Simulation summary

When B2IrV2 (space group Cmmm, orthorhombic) is calculated with r2SCAN, the ΔE_f is -0.75 eV atom⁻¹.
We ran r2SCAN on CCaO3 (space group P2_1/c, monoclinic) and found that its atomic volume is 12.0 Å^3/atom. Experimentally, CCaO3 (R-3c) has a volume of 12.26 Å³/atom (diffraction).
When U2O3Cl4 (space group C2/m) is calculated with r2SCAN+rVV10, the net magnetic moment μ is 0.00 μB per atom.
We ran HSE06 on La2SSe2 (space group Pnma, orthorhombic) and found that its calculated band gap is 1.40 eV.
We ran r2SCAN on CsF5Tl4 (space group P-1, triclinic) and found that its cohesive energy (E_coh) is 3.38 eV atom⁻¹.
We ran r2SCAN+D4 on BiClHg3Se4 (space group P6_3mc, hexagonal) and found that its atomic volume is 28.0 Å^3/atom.
We ran PBE on GdMg7 (space group R-3m, rhombohedral) and found that its K_0 is 35 GPa.
When S2Sr3Te (space group P-3m1, trigonal) is calculated with r2SCAN, the ΔE_f is -2.29 eV atom⁻¹.
When Ba2SiO3S (space group R-3m) is calculated with PBE, the ΔE_f is -2.56 eV atom⁻¹.
When CrLiO2 (space group Fd-3m, cubic) is calculated with r2SCAN+U, the ΔE_f is -2.41 eV atom⁻¹.
We ran PBE on Br2H4Mn5O8 (space group Cm, monoclinic) and found that its atomic volume is 14.5 Å^3/atom.
When Li7O6Ta (space group R3, rhombohedral) is calculated with r2SCAN, the K_0 is 103 GPa.
We ran r2SCAN+U on KMnBr3 (space group Pnma) and found that its atomic volume is 29.1 Å^3/atom.
When N2Ta2W (space group I4/mmm, tetragonal) is calculated with r2SCAN, the atomic volume is 11.8 Å^3/atom.
When Al2CoFe3O8 (space group C222_1, orthorhombic) is calculated with r2SCAN+U, the atomic volume is 10.2 Å^3/atom.
When AgBiS2 (space group R-3m, rhombohedral) is calculated with HSE06, the calculated band gap is 1.09 eV. As measured, AgBiS2 (phase not stated) has a band gap of 0.9 eV (reflectivity).
We ran r2SCAN on AuLu3N (space group Pnma, orthorhombic) (NM calculation) and found that its mass density is 12.57 g/cm^3, its cohesive energy (E_coh) is 5.48 eV atom⁻¹ and its DOS at E_F is 0.67 per eV per atom.
We ran r2SCAN on CsNaS (space group P63/mmc) and found that its atomic volume is 32.3 Å^3/atom. As measured, CsNaS (P4/nmm) has a volume of 30.43 Å³/atom (diffraction).
When MnNiO4Zn (space group Imma, orthorhombic) (start: r²SCAN) is calculated with spin-polarised G0W0 from r2SCAN (with PBEsol+U's spin-orbit coupling added), the E_g (r²SCAN+G₀W₀+SOC) is 1.33 eV, the conduction band edge spin splitting (r2SCAN+G0W0 with SOC) is 0.28 eV and the E(lowest empty d) − E_CBM (G₀W₀/r²SCAN + SOC) is 0.00 eV.
We ran r2SCAN on Sr2YTaO6 (space group C2/m) (no spin) and found that its ΔE_f is -3.46 eV atom⁻¹.
We ran r2SCAN+U+rVV10 on Cl6Cs2NiPd (space group P4/mmm, tetragonal) and found that its atomic volume is 24.4 Å^3/atom.
When Li2Ba3O4 (space group C2/c) is calculated with r2SCAN, the atomic volume is 16.6 Å^3/atom.
When orthorhombic BCr (NM calculation) is calculated with r2SCAN, the K_0 is 320 GPa. Experiment gives BCr (Cmcm) a bulk modulus of 269 GPa (powder, X-ray diffraction under hydrostatic compression).
We ran PBEsol+DMFT at 600 K, paramagnetic on FeO6OsSr2 (space group I4/m, tetragonal) (double counting: following, kelvin: 600) and found that its largest long-time local moment (z component, paramagnetic DMFT) is 4.6 Bohr magnetons and its largest DMFT instantaneous local moment m_inst along the spin quantisation axis is 4.67 Bohr magnetons.
We ran PBE on Cs6RbSbTe (space group P-6, hexagonal) and found that its atomic volume is 67.0 Å^3/atom.
We ran HSEsol on Bi2CsNaO4 (space group C2, monoclinic) and found that its atomic volume is 20.5 Å^3/atom.
When BeO6V2 (space group I4/mmm, tetragonal) is calculated with r2SCAN+U, harmonic, the r2SCAN+U frequency of the lowest zone-center optical mode (imaginary reported as negative) is -15 cm⁻¹, the highest zone-centre mode frequency from r²SCAN+U, neglecting LO–TO splitting is 1084 cm⁻¹, the lowest phonon frequency at cell-doubling wave vectors (r2SCAN+U, negative if imaginary) is -26 cm⁻¹, the r2SCAN+U most negative phonon frequency (0 if no imaginary modes) is -26 cm⁻¹ and the maximum phonon frequency (r2SCAN+U) is 1092 cm⁻¹.
When BaO6PbV2 (space group Pmm2, orthorhombic) is calculated with r2SCAN+U, the ΔE_f is -2.45 eV atom⁻¹.
We ran r2SCAN on MnCo7 (space group R-3m) and found that its largest site-resolved magnetic moment is 3.32 Bohr magnetons, its J_s is 2.09 T, its spin polarization ratio at the Fermi energy (absolute value) is 68 % and its energy change from FM to the most stable non-FM ordering is 51 meV per magnetic atom.
We ran r2SCAN+U on MnO6SbSr2 (space group I4/m, tetragonal) and found that its net magnetic moment μ is 0.40 μB per atom.
When BaMo2NdO6 (space group P4/mmm, tetragonal) is calculated with PBE, the mass density is 7.17 g/cm^3, the formation energy with respect to competing phases is 212 meV atom⁻¹ and the DOS at E_F is 0.38 per eV per atom.
When Ba2EuNbO6 (space group I4/m, tetragonal) is calculated with r2SCAN (remark: the magnetic order is undecided), the largest site-resolved magnetic moment is 5.92 Bohr magnetons, the J_s is 0.45 T and the energy change from FM to the most stable non-FM ordering is 1 meV per magnetic atom.